[HSE06] ordered Sn0.5Si0.5O2 (space group #65), at 8 GPa: calculated band gap = 4.08 eV
[PBE0@PBE] Li2TaNbO6 (space group #146): calculated band gap = 6.72 eV
[MACE-MPA-0 (machine-learned potential)] WSeTe, sheet, +1.5% biaxial strain in its plane (remark: without LO-TO splitting): top optical phonon = 257 cm-1
[PBE] BaFe2S3 (space group #63) (remark: doubtful): lattice constant a = 8.754 Å, lattice constant b = 10.72 Å, lattice constant c = 5.178 Å, density = 4.719 g/cm³, mean distance to the nearest neighbour = 2.351 Å, shortest distance from Fe to its first shell of neighbours = 2.169 Å; vs expt.: a = 8.787, b = 11.225, c = 5.288 Å (orthorhombic ladder structure, 295 K, neutron powder diffraction, on the paper's own axes)
[LDA] ScGa3O6 (space group #146): hole mass (harmonic mean over directions) = 1.899 m_e
[MEAM (force field)] Mn2FeNi3 (space group #47) (remark: doubtful: it relaxed to a cell whose proportions differ from the given one's by over 8%; without LO-TO splitting): top optical phonon = 272 cm-1
[PW91] LiLaSb2O7 (space group #119): volume = 14.5 Å³/atom
[LDA] In2GaP3 (space group #119): energy of formation = -0.26 eV/atom
[LDA] NiO (space group Fm-3m) (remark: not the ground state; doubtful: the cell isn't fully relaxed): density of states within about 0.2 eV of the Fermi level = 0.880 states/eV per atom, mean Fermi velocity = 3.966 10⁵ m/s, spin polarisation near the Fermi level = -18.63 %, largest spin moment on one atom = 0.707 μB; vs expt.: ordered moment 1.77 μB (for Ni)
[PBE] Si2N2O (space group #36): shear modulus (Hill average) = 93.94 GPa, Young's modulus (Hill average) = 227.5 GPa, Poisson's ratio (Hill average) = 0.211, longitudinal speed of sound in a polycrystal = 9.688 km/s, transverse speed of sound in a polycrystal = 5.863 km/s; vs expt.: shear modulus 100 GPa (ceramic, 99.6% dense), Young's modulus 222 GPa (ceramic, hot pressed with 5 wt% MgO, 99% dense), Poisson's ratio 0.2 (polycrystal, 100% dense, ultrasonic pulse-echo overlap and resonance)
[SevenNet-0 (machine-learned potential)] Ba2TiNbS6 (space group #164): energy of formation = -1.58 eV/atom
[MACE-MPA-0 (machine-learned potential)] CrTiN2 (space group #194): volume = 9.1 Å³/atom
[LDA] MnNiS2 (space group #227): volume = 13.1 Å³/atom
[PBEsol] ordered AlP0.5As0.5 (space group #160), +3.6% shear strain between [0001] and [1-100]: static permittivity = 11.1
[PBE] Zn3S2Se (space group #156), -1.2% biaxial strain in the (11-20) plane: strain normal to the (11-20) plane = 0.886 %
[PBE] GeSiN2O (space group #8), -0.75% biaxial strain in the (001) plane: longest distance from O to its first shell of neighbours = 1.774 Å, strain normal to the (001) plane = 0.200 %
[r2SCAN] PbGe3 (space group #12): density of states within about 0.2 eV of the Fermi level = 0.100 states/eV per atom
[LDA] KBaTi2O6 (space group #123): energy of formation = -3.09 eV/atom
[revTPSS] ScNbGe4 (space group I422): density of states within about 0.2 eV of the Fermi level = 0.386 states/eV per atom
[r2SCAN] MgAl2CGe (space group #156), at 3 GPa: volume = 14.8 Å³/atom
[HSE06] SnReS3Se (space group #156): calculated band gap = 0.00 eV
[PBE] Ru8FePt7Bi8 (space group #225): volume = 19.5 Å³/atom
[revTPSS] ordered W0.5Mo0.5O3, sheet: mean electron mass = 0.53 m_e
[PBE+D3] rock-salt LuS (space group Fm-3m): energy of formation = -2.02 eV/atom; vs expt.: formation enthalpy -416.6 kJ/mol (powder, 298 K, Knudsen effusion mass spectrometry with Gibbs-Duhem integration)